Q: What does PBE give for cubic Rb$_2$CuCrCl$_6$ (space group Fm$\bar{3}$m, cubic)?
A: The maximum magnetic moment on an individual atom is 2.81 μ_B, the μ$_{0M}$ is 0.00 T and the FM stabilisation energy against the most favourable competing order is -9 meV per magnetic atom.

Q: What does r2SCAN+U give for RbFeO2 (space group Pbca)?
A: The maximum magnetic moment on an individual atom is 3.67 μ_B, the μ$_{0M}$ is 0.00 T and the FM stabilisation energy against the most favourable competing order is -327 meV per magnetic atom.
In experiments on it, the ordered moment is 3.925 μB (for Fe, neutron powder diffraction).

Task: estimate the r²SCAN result for orthorhombic BaCuO$_2$ (barium cuprate) (space group Cmcm, orthorhombic).
Answer: maximum magnetic moment on an individual atom 0.60 μ_B, μ$_{0M}$ 0.00 T and FM stabilisation energy against the most favourable competing order -2 meV per magnetic atom

Task: estimate the r²SCAN result for rhombohedral Ce$_2$Ru$_9$Zn$_8$ (space group R$\bar{3}$m, rhombohedral).
Answer: maximum magnetic moment on an individual atom 0.97 μ_B, μ$_{0M}$ 0.23 T and absolute DOS spin polarization at E$_F$ 21 %

Q: What does r2SCAN+rVV10 give for rhombohedral Ba$_2$SrSnN (space group R$\bar{3}$m, rhombohedral)?
A: The maximum magnetic moment on an individual atom is 0.48 μ_B, the μ$_{0M}$ is 0.00 T, the absolute DOS spin polarization at E$_F$ is 0.0 % and the FM stabilisation energy against the most favourable competing order is -4 meV per magnetic atom.

Q: What does r²SCAN give for rhombohedral KCrTe$_2$ (space group R$\bar{3}$m, rhombohedral)?
A: The maximum magnetic moment on an individual atom is 3.26 μ_B, the μ$_{0M}$ is 0.29 T and the FM stabilisation energy against the most favourable competing order is 0.0 meV per magnetic atom.

Q: What does PBE give for cubic NaCrSe$_2$ (space group Fd$\bar{3}$m, cubic)?
A: The maximum magnetic moment on an individual atom is 2.93 μ_B, the μ$_{0M}$ is 0.42 T and the FM stabilisation energy against the most favourable competing order is 27 meV per magnetic atom.
As measured, NaCrSe2 (R-3m) has an ordered moment of 2.36 μB (for Cr, powder neutron diffraction) and a saturation moment per atom of 0.75 μB (single crystal, in a saturating field, 2 K, SQUID magnetometry).

Q: What does PBE give for hexagonal PbMnO$_3$ (lead manganite) (space group P6$_3$/mmc, hexagonal)?
A: The maximum magnetic moment on an individual atom is 2.26 μ_B, the μ$_{0M}$ is 0.00 T and the FM stabilisation energy against the most favourable competing order is -131 meV per magnetic atom.

Task: estimate the r²SCAN result for hexagonal Hf$_2$Fe$_3$Ge (space group P6$_3$/mmc, hexagonal).
Answer: maximum magnetic moment on an individual atom 2.18 μ_B, μ$_{0M}$ 0.61 T, absolute DOS spin polarization at E$_F$ 25 % and FM stabilisation energy against the most favourable competing order 7 meV per magnetic atom

Task: estimate the r2SCAN+U+rVV10 result for rhombohedral MoCl$_3$ (molybdenum trichloride) (space group R$\bar{3}$c, rhombohedral) (remark: the magnetic order is undecided).
Answer: maximum magnetic moment on an individual atom 2.19 μ_B, μ$_{0M}$ 0.39 T and FM stabilisation energy against the most favourable competing order 0.0 meV per magnetic atom

Q: What does r2SCAN+U give for monoclinic NiFe$_5$O$_8$ (space group Cm, monoclinic)?
A: The maximum magnetic moment on an individual atom is 4.00 μ_B and the μ$_{0M}$ is 1.07 T.

Q: What does r2SCAN+U give for monoclinic NaMn$_2$F$_6$ (space group Pc, monoclinic)?
A: The maximum magnetic moment on an individual atom is 3.85 μ_B, the μ$_{0M}$ is 0.89 T and the absolute DOS spin polarization at E$_F$ is 100 %.